According to DFT-PBEsol, D022 TiAl3 (I4/mmm) has a DOS near E<sub>F</sub> (about ±0.4 eV) of 0.443 states/eV per atom. At the PET-OMat-S (machine-learned potential) level, Ni substituting for Al in Co2AlSi2 (P-3m1) (1 in 6) shows a substitution energy E<sub>sub</sub> of 0.9 eV. At the PET-MAD-S 1.6 (machine-learned potential) level, the C40 TaSi<sub>2</sub> (0001) surface (P6<sub>2</sub>22, #180) (t<sub>film</sub> = 6.6 Å) shows a γ<sub>surf</sub> of 2.3 J m-2. According to DFT-PBE, Pt substituting for Li (3-fold site) in Li2HfWO6 (R3) (1 in 8) has a calculated largest spacing between adjacent energy levels near the Fermi level of 0.567 eV and a calculated electronic gap between occupied and empty levels of 0.000 eV. According to DFT-PBEsol, neutral Vac<sub>Sn</sub> in HfSn<sub>2</sub>GeO<sub>8</sub> (Immm, #71) (supercell size: 24 atoms) has a net spin magnetization integrated over the cell of 4 μB and a maximum spin magnetic moment on a single atom of 0.730 μB. At the DFT-PBE level, the RhCo (11-20) surface (P-6m2, #187) (t<sub>film</sub> = 5.3 Å) shows a γ<sub>surf</sub> of 2.3 J m-2. At the DFT-PBE level, the PdNiGe (001) surface (P4/nmm, #129) (t<sub>film</sub> = 12.6 Å) shows a γ<sub>surf</sub> of 1.0 J m-2. According to RPBE, a thin (001)-oriented layer of Au (around 10 angstroms thick, outermost gold swapped out for copper) has a work function φ of 4.0 eV. At the DFT-PBEsol level, Sb substituting for Te in Te2S (C2) (1 in 16) shows a unit-cell edge length a of 7.065 Å, a lattice constant b of 4.204 Å, a cell length c of 5.455 Å, an average distance from the impurity site to its closest neighbour of 2.546 Å and a relative variation of the volume per atom of -1.167 %. At the DFT-PBEsol level, Hf8Al3Ge (P422) shows a unit-cell edge length a of 6.685 Å and a cell length c of 5.227 Å. At the DFT-PBEsol level, the MnP-type PdSi (100) surface (Pnma, #62) (t<sub>film</sub> = 13.9 Å) shows a γ<sub>surf</sub> of 1.8 J m-2. Measurements on Fe (Fm-3m) find a volume of 11.58 Å³/atom (diffraction). At the DFT-PBEsol level, Fe (Fm-3m, #225) (remark: doubtful) shows an atomic volume of 10 Å3/atom.